double perovskite Sr2NiMoO6 (I4/m): calculated and measured properties

Lattice constant c
- experiment: 7.896 Å (diffraction)
- experiment: 7.89 Å
- calculated, DFT-PBEsol: 7.877 Å
- calculated, DFT-r2SCAN: 7.923 Å
- calculated, PBE+U: 8.024 Å

Lattice constant a
- experiment: 5.547 Å (295 K, neutron powder diffraction)
- experiment: 5.54 Å
- experiment: 5.549 Å (diffraction)
- calculated, PBE+U: 5.595 Å
- calculated, DFT-r2SCAN: 5.539 Å
- calculated, DFT-PBEsol: 5.488 Å

Néel temperature
- experiment: 71 K
- experiment: 81.2 K (for Ni, of the Ni moments, by neutron diffraction, on a powder)
- calculated, r2SCAN+U: 43 K

Volume
- experiment: 12.16 Å³/atom (diffraction)
- calculated, DFT-r2SCAN: 12.11 Å³/atom
- calculated, PBE0: 12.1 Å³/atom
- calculated, r2SCAN+rVV10: 11.99 Å³/atom
- calculated, r2SCAN+U: 12.2 Å³/atom
- calculated, DFT-PBE: 12.37 Å³/atom
- calculated, PBE+U: 12.56 Å³/atom
- calculated, PET-OMat-S (machine-learned potential): 12.56 Å³/atom
- calculated, DFT-PBEsol: 11.9 Å³/atom
- calculated, r2SCAN+U+rVV10: 12.08 Å³/atom

Formation energy
- experiment: -2418 kJ/mol, or -2.506 eV/atom (formation enthalpy, powder, 298.15 K, drop solution calorimetry)
- calculated, r2SCAN+rVV10: -2.588 eV/atom
- calculated, r2SCAN+U+rVV10: -2.511 eV/atom
- calculated, DFT-r2SCAN: -2.528 eV/atom
- calculated, r2SCAN+U: -2.495 eV/atom
- calculated, PBE0: -2.419 eV/atom
- calculated, PBE+U: -2.523 eV/atom
- calculated, DFT-PBE: -2.214 eV/atom